Simulation summary

VMo2NbO8 (Pmmm) by DFT-PBEsol (remark: doubtful) -> length of lattice vector a 2.771 Å, lattice parameter b 6.789 Å, c 6.866 Å
AlGa2P3, (010)-oriented slab, about 12 Å thick ({110} on the underlying cubic axes), with As for the outermost P by DFT-PBE -> ionisation energy 5.26 eV
CdI2-type platinum diselenide, two-dimensional (2D) nanosheet, 1 layer by DFT-PBE -> ionisation energy 5.64 eV
HfSeTe (P3m1, no. 156), Bi substitutional on Te (site 3 of 3), 16.7% Bi by PBE+D3(BJ) -> length of lattice vector a 3.762 Å, c 19.39 Å, mean dopant–neighbour distance over the 3 closest atoms 3.118 Å, relative change in mean atomic volume -0.482 %
tetragonal zirconium oxysulfide (P4/nmm, no. 129), (100) surface, 9.0 Å film by DFT (LDA) -> ionisation energy 6.31 eV
TiHfS6 (Pm, no. 6), two-dimensional (2D) nanosheet, 2 layers by DFT (LDA) (remark: doubtful) -> ionisation energy 5.98 eV
Pb2SSe (R-3m, no. 166), (11-20) surface, 8.5 Å film by WC -> computed direct band gap 1.219 eV [experimental value: bulk PbS0.5Se0.5 (alloy, Fm-3m): band gap = 0.33 eV (300 K)]
half-Heusler NiHfSi, (110) surface, 8.1 Å film by DFT-PBE (remark: doubtful: it includes the strain energy of another functional's geometry) -> γ_surf 2.35 J m⁻²
NiPdFeMn (Ama2, no. 40) by PET-OMat-S (machine-learned potential) -> lowest ω_opt(Γ) (< 0 if imaginary) 63.70 cm^-1
WVO4 (Cmmm), (010) surface, 3.4 Å film by DFT-PBE -> electron work function 4.84 eV
tin monosulfide (Pnma, no. 62), (010) surface, 6.0 Å film by DFT-r2SCAN -> ionisation energy 5.01 eV [experimental value: SnS (Pnma): ionisation energy = 4.71 eV (single crystal, 300 K, XPS)]
Hg4TeSO8 (P2) by r2SCAN+D3(BJ) -> reciprocal of the direction-averaged inverse hole effective mass 0.599 mₑ, E_mix (ref. Hg2SO4 and Hg2TeO4, both P2/c) 6.927 meV/atom
zinc-blende InSb (F-43m), (110) surface, 11.7 Å film by WC -> computed direct band gap 0.473 eV [experimental value: bulk InSb (zincblende, F-43m): band gap = 0.18 eV (298 K)]
CSi5 (P-6m2, no. 187) by GFN1-xTB (tight binding) -> near-Fermi-level density of states (DOS, window half-width ≈ 0.4 eV) 0.139 states/eV per atom
WNbS2Se2 (P-6m2, no. 187), neutral W-on-Nb antisite, 24-atom cell by DFT (LDA) (remark: doubtful) -> near-Fermi-level density of states (DOS, window half-width ≈ 0.4 eV) 0.327 states/eV per atom
MnRbTe2 (I-4m2, no. 119), (100) surface, 6.5 Å film by AM05 -> electron work function 3.52 eV
ScCu3In2O6 (C2/m) by DFT-PBE -> electron band mass 0.62 mₑ
RuPdGeSi (P21), (100) surface, 4.8 Å film by DFT-PBEsol (remark: doubtful: the cells may differ in a second way, such as a distortion that only some of them made, so their differences needn't come from the stated change) -> near-Fermi-level density of states (DOS, window half-width ≈ 0.2 eV) 0.368 states/eV per atom
selenium (Pm-3m, no. 221), I at a substitutional site, 1 in 64 by RPBE (remark: doubtful: it includes the strain energy of another functional's geometry) -> substitution energy 0.71 eV
Hg2Zn3S5, (11-20) film, about 8 Å thick (on the ordered crystal's own axes), with Te for the outermost S by DFT-PBEsol -> ionisation energy 5.53 eV
GeSi2 (P-3m1, no. 164), Bi substitutional on Ge, under +1% of biaxial strain in the (0001) plane ({111} on the underlying cubic axes), 1 in 8 by DFT (LDA) (remark: doubtful: it includes the strain energy of another functional's geometry) -> substitution energy 1.34 eV
Bi4Hg2Sr3Ba (Cm, no. 8) by MACE-MPA-0 (machine-learned potential) -> incompressibility 28 GPa
Na9SbP2 (Immm, no. 71) by DFT-PBEsol -> electron band mass 0.07 mₑ
FeSi-type ruthenium monosilicide (P213, no. 198) by DFT-PBEsol -> E_form -0.70 eV per atom [experimental value: RuSi (phase not stated): formation enthalpy = -67 kJ/mol (298 K)]
LiI, (001) film, about 15 Å thick by DFT-PBEsol -> length of lattice vector a 4.183 Å, mean distance to the closest neighbouring atom 2.877 Å, thickness between the outermost atoms 11.98 Å
orthorhombic nickel germanide, (010) surface, 5.2 Å film by DFT-PBE -> mean distance to the closest neighbouring atom 2.335 Å, film thickness (nucleus to nucleus) 3.374 Å, shortest interatomic contact 2.332 Å
Y2In5ScN8 (Pm, no. 6) by DFT-r2SCAN -> mass density 7.245 g/cm³, mean distance to the closest neighbouring atom 2.315 Å, length of lattice vector a 5.730 Å, lattice parameter b 3.347 Å, c 11.02 Å, β angle of the conventional unit cell 99.55 deg
Mg3SiGe2N6 (P31m) by RPBE -> E_mix (ref. MgGeN2 and MgSiN2, both P3m1) -5.802 meV/atom
Mg2CaI6 (C2/m, no. 12) by PBE+D3(BJ) -> incompressibility 16 GPa
TaTiC2 (P4/mmm, no. 123), (110) surface, 6.6 Å film by DFT-PBE -> mean distance to the closest neighbouring atom 2.147 Å, film thickness (nucleus to nucleus) 4.522 Å, shortest interatomic contact 2.084 Å
PbAs2O6 (P-31m) by DFT-PBEsol -> static relative permittivity 17.8
Hg2SeTe (R3m, no. 160), (11-20) surface, 6.7 Å film by DFT-PBE (remark: doubtful: it includes the strain energy of another functional's geometry) -> γ_surf 0.12 J m⁻²